| compound | symmetry | system | experiment | functional | remark | result |
|---|---|---|---|---|---|---|
| AlNi | #166 | initial space group C2/m | AlNi (B2, Pm-3m): density = 5.9 g/cm³ (approximate) | DFT (PBE) | - | D_calc 5.641 g/cc; mean nearest-neighbour distance 2.508 Å; a 2.733 Å; length of lattice vector c 11.69 Å; minimum pair distance r_min around Ni sites 2.508 Å |
| Sn2GeC | #115 | ε_biax = +2% in the (001) plane | - | r2SCAN meta-GGA | - | cell volume per atom 22.4 Å^3/atom |
| Cd2Mg2I5Cl3 | - | 2D sheet, strained +2% along both in-plane axes | - | DFT (PBEsol) | - | mean nearest-neighbour distance 2.750 Å; distance between the outermost atomic planes 3.479 Å; minimum first-shell coordination distance d_min of Cd 2.779 Å; longest center-to-vertex distance in the Cd coordination polyhedron 2.934 Å |
| ordered Sn0.5Ge0.5Te | #12 | R-3m-ordered | - | r2SCAN meta-GGA | - | a 22.64 Å; lattice constant b 4.360 Å; length of lattice vector c 7.575 Å; D_calc 6.308 g/cc; mean nearest-neighbour distance 3.052 Å |
| LiSb3O8 | P21/c | at 3 GPa | - | r2SCANh | - | computed direct gap Eg,dir 2.744 eV |
| Zr3GeO8 | #12 | - | - | DFT (PBE) | - | mean bond length between the Zr site and its 6 nearest neighbours 2.112 Å |
| GaSc3N4 | P-6m2 | - | - | DFT (PBEsol) | - | D_calc 4.269 g/cc; mean nearest-neighbour distance 2.097 Å; a 3.632 Å; length of lattice vector c 8.874 Å; mean bond length between the Sc site and its 4 nearest neighbours 2.121 Å |
| ordered Si2.5Ge0.5N4 | #9 | sheared by +6.75% between the [001] and [010] axes | - | AM05 | doubtful | directionally averaged hole effective mass (harmonic mean) 1.386 m0 |
| CdHg4S5 | Imm2 | - | - | SevenNet-l3i5 (machine-learned potential) | - | bulk elastic modulus 50 GPa |
| Ba2Mn2OSe2F2 | I4/mmm | spins ferromagnetic | - | r2SCAN meta-GGA | - | total magnetic moment per atom 1.11 Bohr magnetons per atom |
| NiFe3B4 | #6 | ε_biax = +1.6% in the (010) plane | - | DFT (PBE) | - | longest center-to-vertex distance in the Fe coordination polyhedron 2.209 Å; strain along the (010) plane normal -1.433 % |
| Si2O3H2 | #148 | ε = +2.4% along [0001], all other strain components zero | - | rev-vdW-DF2 | doubtful | directionally averaged hole effective mass (harmonic mean) 7.776 m0 |
| WHfN2 | #187 | - | - | vdW-DF-cx | - | frequency of the lowest Γ-point optical mode (negative values denote imaginary frequencies) 103.1 cm-1 |
| KBiO2 | R-3m | - | - | r2SCAN meta-GGA | - | formation energy -1.37 eV/atom |
| Mg6As3Bi | #166 | - | - | PET-OMat-S (machine-learned potential) | without LO-TO splitting | highest-frequency Γ mode without LO–TO splitting 316 cm-1 |
| NbYBa2O6 | #225 | sheared by +5.4% between the [110] and [001] axes | - | DFT (PBEsol) | - | strain energy per atom 8.868 meV per atom; shear stress component 3.551 GPa |
| RhSe2 | P63/mmc | - | - | optB86b-vdW | doubtful: it includes the strain energy of another functional's geometry | total energy with respect to the pyrite-type structure 264.4 meV per atom |
| Ga4B3P7 | #8 | ε = +3% along [001], all other strain components zero | - | HSE06@PBE | - | computed band gap 1.37 eV |
| ordered InP0.5As0.5 | #115 | - | - | PBE+D3(BJ) | - | ΔE (vs. Cm phase) 1.61 meV per atom |
| RbGeBrI2 | #8 | uniaxially strained by +2.4% along [001] | - | PET-OMat-S (machine-learned potential) | - | strain energy per atom 0.758 meV per atom; uniaxial tensile stress (negative in compression) 0.224 GPa |
| Ni5PtFe2Mn2 | #99 | ε = +1% along [001], all other strain components zero | - | r2SCAN+rVV10 | - | total magnetic moment per atom 1.75 Bohr magnetons per atom |
| OsMnCa2O6 | #87 | - | - | r2SCAN meta-GGA | - | highest spin moment of any atom 4.070 Bohr magnetons |
| Sc2TlP3 | P-6m2 | - | - | MACE-MPA-0 (machine-learned potential) | - | elastic stiffness coefficient c11 117.8 GPa; elastic stiffness coefficient c12 43.08 GPa; elastic stiffness coefficient c13 33.97 GPa; elastic stiffness coefficient c33 119.1 GPa; elastic stiffness coefficient c44 -1.94 GPa |
| hcp Sc | #194 | - | - | DFT (PBE) | - | frequency of the lowest Γ-point optical mode (negative values denote imaginary frequencies) 132.6 cm-1 |
| Ni8CO | P4/mmm | - | - | DFT (PBEsol) | - | formation energy 0.05 eV/atom |
| ZnBe3O4 | #121 | ε_biax = +1% in the (001) plane | - | DFT (PBEsol) | without LO-TO splitting | highest-frequency Γ mode without LO–TO splitting 774 cm-1 |
| Al2GaInN4 | #8 | uniaxially strained by +1.5% along [001] | - | GLLB-SC | - | computed direct gap Eg,dir 2.727 eV |
| ZrCaO2Se | #123 | - | - | DFT (PBEsol) | - | elastic stiffness coefficient c33 157.5 GPa; elastic stiffness coefficient c44 27.86 GPa; Poisson's ratio from the Hill-averaged bulk and shear moduli 0.272; longitudinal acoustic velocity (polycrystalline average) 6.505 km s⁻¹; transverse elastic wave velocity in the polycrystal 3.643 km s⁻¹; Debye temperature (elastic) 460.2 K |
| B2NSb | #187 | - | - | DFT-LDA | - | formation energy 1.48 eV/atom |
| BiSBr | - | 2D sheet, strained +0.75% along both in-plane axes | - | DFT (PBE) | - | E_vac − E_VBM 6.71 eV |
| alpha-V2O5 | Pmmn | - | highest zone-centre phonon = 996 cm⁻¹ (layered V2O5 (PDF 41-1426), powder, operando Raman spectroscopy) | PBE+U+D3(BJ)-ATM | without LO-TO splitting | highest-frequency Γ mode without LO–TO splitting 1030 cm-1 |
| 3R-WSe2 | - | - | WSe2 (P63/mmc): volume = 20.15 Å³/atom (diffraction) | rev-vdW-DF2 | - | cell volume per atom 20.7 Å^3/atom |